TASK run on cubic perovskite BZO, at the r2SCAN geometry finished: theoretical band gap = 4.5 eV [observed: band gap = 4.76 eV (cubic perovskite, UV-visible transmittance)]
HISS run on monoclinic I6TeTl2 (#14), using the r2SCAN-rVV10 relaxed structure finished: theoretical band gap = 2.2 eV [observed: optical gap = 1.47 eV (optical)]
G0W0@r²SCAN run on rock salt calcium telluride (#225), using the r2SCAN-rVV10 relaxed structure finished: theoretical band gap = 3.3 eV [observed: optical gap = 4.1 eV]
B3LYP run on ferruccite (NaBF4) (Cmcm) finished: theoretical band gap = 10.3 eV
r²SCAN-L run on cubic aluminium phosphide finished: theoretical band gap = 1.9 eV [observed: band gap = 2.4 eV (300 K)]
PBE0 run on monoclinic diboron trisulfide finished: theoretical band gap = 4.2 eV [observed: B2S3 (phase not stated): band gap = 3.7 eV]
HSE06 with spin-orbit coupling run on RuSe2 (Pa-3), on the r2SCAN structure finished: theoretical band gap = 1.2 eV [observed: band gap = 0.9 eV]
CAM-B3LYP run on KInSe2 (C2/c), on the r2SCAN+rVV10 structure finished: theoretical band gap = 5.0 eV [observed: KInSe2 (C2/c): band gap = 2.71 eV (film, UV/visible spectroscopy)]
r²SCANh run on columbite magnesium niobate finished: theoretical band gap = 5.0 eV [observed: optical gap = 4.2 eV (single crystal, 15 K, optical absorption edge)]
r²SCANh run on NaLiHSiB3O8 (P21/c) finished: theoretical band gap = 7.0 eV
HSE06+D3 run on orthorhombic lead(II) chloride finished: theoretical band gap = 4.8 eV [observed: band gap = 4.86 eV (probably a direct gap, at an unstated temperature, from optical spectra, on microcrystals embedded in NaCl)]
HSEsol run on orthorhombic Ba2InTe5Y (#36) finished: theoretical band gap = 1.4 eV [observed: band gap = 1.36 eV (powder, diffuse reflectance)]
HSE06+D3 run on orthorhombic CsGdHgSe3 (#63) finished: theoretical band gap = 2.4 eV [observed: band gap = 2.54 eV (orthorhombic, single crystal, (010) face)]
PBE+D3 run on rock salt germanium monotelluride finished: theoretical band gap = 0.2 eV [observed: GeTe (R3m): optical gap = 0.5 eV]
BLYP run on In4(P2S6)3 (P21/c) (remark: it relaxed far from the starting structure) finished: theoretical band gap = 1.2 eV
HSE run on orthorhombic B2CsNbO6 (#31), at the r2SCAN geometry finished: theoretical band gap = 4.8 eV
vdW-DF-cx run on zinc blende boron phosphide finished: theoretical band gap = 1.2 eV [observed: band gap = 2.0 eV (adamantine, 300 K)]
HSEsol run on monoclinic AsISe (#14) finished: theoretical band gap = 2.1 eV
GGA-PBEsol run on monoclinic CeNaP2Se6 (#14) finished: theoretical band gap = 0.1 eV
optB88-vdW run on alpha-NaFeO2-type BiKSe2 finished: theoretical band gap = 1.1 eV [observed: band gap = 1.09 eV (powder, diffuse reflectance)]
rVV10 run on double perovskite AgBr6Cs2Tl finished: theoretical band gap = 0.0 eV [observed: band gap = 0.95 eV (double perovskite, direct, parity-forbidden transition)]
LC-ωPBE run on orthorhombic CdEuGeSe4 (#40), using the r2SCAN-rVV10 relaxed structure finished: theoretical band gap = 6.4 eV [observed: band gap = 2.25 eV]
B3LYP run on monoclinic Bi4Pb7Se13 (#12), using the r2SCAN-rVV10 relaxed structure finished: theoretical band gap = 1.4 eV [observed: band gap = 0.29 eV (monoclinic)]
r²SCAN0 run on pyrite-type osmium disulfide finished: theoretical band gap = 2.0 eV [observed: optical gap = 2.0 eV (pyrite, polycrystal)]
GGA-PBEsol run on α-sodium trioxovanadate(V) finished: theoretical band gap = 3.2 eV [observed: band gap = 3.1 eV (powder, 295 K, diffuse reflectance)]
G0W0@HSE06 run on monoclinic CaO6Sr2W (#14), at the r2SCAN geometry finished: theoretical band gap = 5.6 eV [observed: band gap = 3.6 eV (powder, diffuse reflectance)]
QSGW run on olivine magnesium orthosilicate, at the r2SCAN geometry finished: theoretical band gap = 10.0 eV [observed: band gap = 7.8 eV (forsterite)]
DD-RSH-CAM with spin-orbit coupling run on orthorhombic perovskite barium zirconium sulfide, using the r2SCAN-rVV10 relaxed structure finished: theoretical band gap = 1.9 eV [observed: band gap = 1.96 eV (orthorhombic perovskite, single crystal, 80 K, photoluminescence)]
G0W0@r²SCAN run on rhombohedral ClF6Na3Sn2 (#167), at the r2SCAN geometry finished: theoretical band gap = 5.8 eV [observed: band gap = 3.88 eV (UV-vis-NIR diffuse reflectance)]
B3LYP run on orthorhombic BaO5Tm2Zn (#62) (remark: 4f levels left out) finished: theoretical band gap = 5.1 eV
HSE run on monoclinic AsCs3Nb2Se11 (#9), using the r2SCAN-rVV10 relaxed structure finished: theoretical band gap = 1.9 eV
B3LYP run on strontianite (strontium carbonate) (#62) finished: theoretical band gap = 6.7 eV